Calculated properties

MoSSe (P6̄m2, #187), +2% uniaxial strain along [11-20] / rev-vdW-DF2 / electron effective mass m* 0.63 mₑ
CaTl₂Si₂ (P4mm, #99) / DFT (LDA) (remark: doubtful: the k-mesh, or the interpolation on it, may be too coarse) / density of electronic states g(E) within roughly 0.2 eV on either side of the Fermi level 0.238 states/eV per atom
ZrS₂, 2D slab, +2.4% uniaxial strain in its plane, at right angles to a shortest lattice vector / MACE-MPA-0 (machine-learned potential) / wavenumber of the lowest-lying optical phonon at the Brillouin zone centre (negative if imaginary) 152.4 1/cm
ordered Ge₁.₅Si₁.₅N₄ (Imm2, #44), +3% biaxial strain in the (001) plane / DFT (LDA) (remark: without LO-TO splitting) / maximum zone-center phonon frequency (no LO-TO splitting) 877 1/cm
CoRuAl₂ (Fm3̄m, #225) / DFT-PBE / calculated density 7.029 g/cm^3 / nearest-neighbor distance averaged over all atoms 2.541 angstrom / a-axis length 5.869 angstrom / ⟨d⟩ from the Ru site to its 8 NNs 2.541 angstrom
α-GeS (Pnma, #62), at 2 GPa / DFT-HSE06 / calculated band gap 1.13 eV; vs observed: GeS (orthorhombic, Pnma) at ambient pressure: band gap 1.65 eV (direct)
W2GeSi3 (Amm2), -1.5% biaxial strain in the (001) plane / DFT-PBEsol / density of electronic states g(E) within roughly 0.2 eV on either side of the Fermi level 0.127 states/eV per atom / total energy per atom referenced to zero strain 10.28 meV per atom / average in-plane stress (tensile positive) -8.021 GPa
Fe2CoPd (P4/mmm), -1.2% uniaxial strain along [001] / DFT-PBEsol / a-axis length 2.707 angstrom / c lattice constant 6.588 angstrom / calculated density 9.532 g/cm^3 / nearest-neighbor distance averaged over all atoms 2.472 angstrom / minimum first-shell coordination distance d_min of Fe 2.416 angstrom / distance from iron to the furthest atom in its first coordination sphere 2.950 angstrom
WReS₄, 2D slab / DFT-PBEsol / WF 4.36 eV
Ba₂MnVO₆ (P4/mmm, #123) / DFT-HSE06 / total magnetic moment per atom 0.40 μ_B/atom
Ta₂NbCo₉ (P4/mmm, #123), -0.75% uniaxial strain along [110] / DFT-PBE / density of electronic states g(E) within roughly 0.4 eV on either side of the Fermi level 1.070 states/eV per atom / total energy per atom referenced to zero strain 0.847 meV per atom / uniaxial tensile stress (negative in compression) -2.871 GPa
Fe2Co2Pd (I4mm), +1.5% biaxial strain in the (100) plane / PET-OMat-S (machine-learned potential) / cell volume per atom 12.5 Å^3/atom
Ba₂RuSnO₆ (P4/mmm, #123) / DFT-PBEsol / density of electronic states g(E) within roughly 0.2 eV on either side of the Fermi level 0.381 states/eV per atom / spin polarisation near the Fermi level -1.90 % / largest single-site spin moment (m_max) 1.135 μB
FeCoPdNi (Pmmm, #47) / DFT-PBEsol / total magnetic moment per atom 1.38 μ_B/atom; vs observed: Fe0.25Co0.25Ni0.25Pd0.25 (alloy, Fm-3m): saturation moment per atom 1.478 μB (magnetization isotherm at 50 K)
CaCo₂ZrO₆ (R32, #155), at 4.5 GPa / DFT-PBEsol / cell volume per atom 9.4 Å^3/atom
PtP₂ (Pa3̄, #205), on the lattice of PtAs2 / DFT-PBEsol / Poisson's ratio (Hill) 0.107 / polycrystalline longitudinal sound velocity 5.062 km/s / polycrystalline transverse sound velocity 3.358 km/s / θD from the mean sound velocity 418.5 K